Simulation summary

r2SCAN+rVV10 run on tetragonal Ca2MoSeO8 (I-4), shear strain of +5.4% between the [110] and [001] directions finished: calculated smallest valence-to-conduction band gap at the same k-point = 4.384 eV
evGW0@r2SCAN run on AgBC4N4 (P-43m) finished: calculated smallest valence-to-conduction band gap at the same k-point = 7.951 eV, median optical transition energy E_med = 12.01 eV
M05 run on BaSiO3 (P212121), -1.2% biaxial strain in the (100) plane finished: calculated smallest valence-to-conduction band gap at the same k-point = 7.798 eV
GGA-PBEsol run on NaLiZnS2 (P3m1), -0.75% biaxial strain in the (0001) plane finished: calculated smallest valence-to-conduction band gap at the same k-point = 1.892 eV; vs measured: unstrained NaLiZnS2 (alloy, P-3m1): band gap = 3.41 eV (UV-Vis transmission)
GW (G₀W₀@r2SCAN) run on coesite (silicon dioxide) (C2/c) finished: calculated smallest valence-to-conduction band gap at the same k-point = 9.145 eV; vs measured: SiO2 (P42/mnm): optical gap = 8.75 eV (single crystal, 290 K, optical absorption threshold)
optB88-vdW run on AlIn3Br12 (C2), +1.6% biaxial strain in the (100) plane finished: calculated smallest valence-to-conduction band gap at the same k-point = 2.624 eV
HSE run on monoclinic KNaZn3O4 (Cm) finished: calculated smallest valence-to-conduction band gap at the same k-point = 2.830 eV
HSEsol run on trigonal Cs3RbK2P2 (P3m1) finished: calculated smallest valence-to-conduction band gap at the same k-point = 0.802 eV
HSE run on tetragonal ordered Mg0.5Zn0.5S (P-4m2) finished: calculated smallest valence-to-conduction band gap at the same k-point = 3.789 eV
DFT-LDA run on trigonal ZrSn3Se8 (P-3m1), shear strain of +1.12% between the [11-20] and [0001] directions (remark: doubtful: the gap is so narrow that the bands may be crossed or inverted) finished: calculated smallest valence-to-conduction band gap at the same k-point = 0.228 eV
HSE06+D3(BJ) run on C14H14N4O6 (P-1) finished: calculated smallest valence-to-conduction band gap at the same k-point = 3.545 eV
r2SCAN+rVV10 run on monoclinic PbGeBr4 (C2) finished: calculated smallest valence-to-conduction band gap at the same k-point = 2.825 eV